First-principles data

At the DD-r2SCANH level, sodium hexafluoroscandate (R3, No. 146) shows a smallest vertical gap relative to the band gap Eg, both from DD-r2SCANH of 0.00 eV.

According to DFT-r2SCAN, Pa15MoN16 (Im-3m, No. 229) has a volume per atom of 15 Å^3/atom.

According to DFT-r2SCAN, Y2AlGe3 (Pnma) has a density of 5.54 g/cc, a formation energy with respect to competing phases of 6 meV/atom, a cohesive energy per atom of 4.63 eV atom⁻¹ and a Fermi-level density of states of 0.35 per eV per atom.

According to HSE06 with spin-orbit coupling where it matters, at 300 K, Cu2CdSnTe3Se (Cm, No. 8) has a hole density-of-states effective mass (HSE06) of 0.44 m_e.

According to r2SCAN+rVV10, the (311) surface of PaHfTc2 (Fm-3m) has an electron work function of 3.3 eV.

According to DFT-r2SCAN, the (111) LiCu2 surface (Fd-3m, No. 227) has a molecular H2O adsorption energy (DFT, r2SCAN) of -0.75 eV.

At the r2SCAN+rVV10 level, CdBe4Te5 (I-4, No. 82) shows a density of 5.34 g/cc, a formation energy with respect to competing phases of 23 meV/atom and a cohesive energy per atom of 3.39 eV atom⁻¹.

At the DFT-r2SCAN level, Sr3Si4 (Immm) shows a density of 3.49 g/cc, a formation energy with respect to competing phases of 14 meV/atom, a cohesive energy per atom of 3.92 eV atom⁻¹ and a Fermi-level density of states of 0.52 per eV per atom.

According to DFT-r2SCAN, Sc3Ni3Al (Cmcm) has a computed bandgap energy of 0.0 eV.

According to r2SCAN+rVV10, La4Pd3Sn (Pmm2, No. 25) has a surface energy for the energetically favored orientation and termination of 0.97 J m-2.

At the r2SCAN+rVV10 level, the (210) luzonite-type In3GaAs4 surface (P-43m, No. 215) shows a surface energy per unit area of 0.9 J m-2.

According to r2SCAN+rVV10, the (110) Ag2Al2Te3S surface (C2, No. 5) has a χ (semilocal DFT) of 3.71 eV and a semilocal IP of 5.50 eV.

According to r2SCAN+U, the (111) Sc2Ti2O7 surface (C2/m, No. 12) has a H adsorption energy at an anion site of 0.25 eV.

According to r2SCAN with independent particles and HSE06's gap, where absorption reaches 1 per μm, CsCuO (Cmcm, No. 63) (gap: HSE06, wavelength: 589, thickness: 500) (remark: by direct transitions alone, 0.07 eV above the indirect gap) has an E(α = 1 μm⁻¹) of 2.47 eV.

According to r2SCAN+DMFT at 600 K with a fixed double counting, paramagnetic, Fe3Zn5 (Cmmm, No. 65) (double counting: fixed, kelvin: 600) has a paramagnetic DMFT band gap of 0.0 eV, a largest screened local moment along one axis from paramagnetic DMFT of 2.13 Bohr magnetons and a largest single-axis instantaneous local moment from dynamical mean-field theory of 2.43 Bohr magnetons.

As measured, Ta5Sb4 (I4/m) has a volume of 20.62 Å³/atom (293 K, diffraction). At the r2SCAN, at 300 K with vibrations level, Ta5Sb4 (I4/m) shows a phonon-corrected volume V at 300 K from the r2SCAN meta-GGA of 21.25 Å^3/atom.

At the DFT-HSE06 level, orthorhombic dibarium silicate (Pnma, No. 62) shows a computed bandgap energy of 6.4 eV.

At the DFT-r2SCAN level, a neutral S vacancy in TlGeS2 (Pnma) shows a change in total cell magnetization due to one vacancy of 0.00 Bohr magnetons.

According to DFT-r2SCAN, LiBaCa2 (P4mm, No. 99) has a volume per atom of 43 Å^3/atom.

According to the study of adsorption in HSE06+D4 (starting from r2SCAN+rVV10's structures), the (100) Sr2SnS4 surface (Ama2, No. 40) (slab: large) has an adsorption energy ΔE_H calculated with HSE06+D4 of 0.84 eV.

At the r2SCAN+D4 level, Sb4TeS2 (R-3m) shows a shear elastic modulus of 19 GPa and a Young modulus of 49 GPa.

According to DFT-r2SCAN, BaRh2Ge2 (I4/mmm, No. 139) has an E_f of -0.8 eV atom⁻¹.

At the DFT-HSE06 level, Be4TeO7 (F-43m, No. 216) shows a computed bandgap energy of 3.7 eV.

According to the study of adsorption in HSE06 (starting from r2SCAN's structures), the (101) BaCaSi surface (Pnma, No. 62) (remark: at this coverage) has a hydrogen adsorption energy calculated with the HSE06 hybrid functional of -0.43 eV.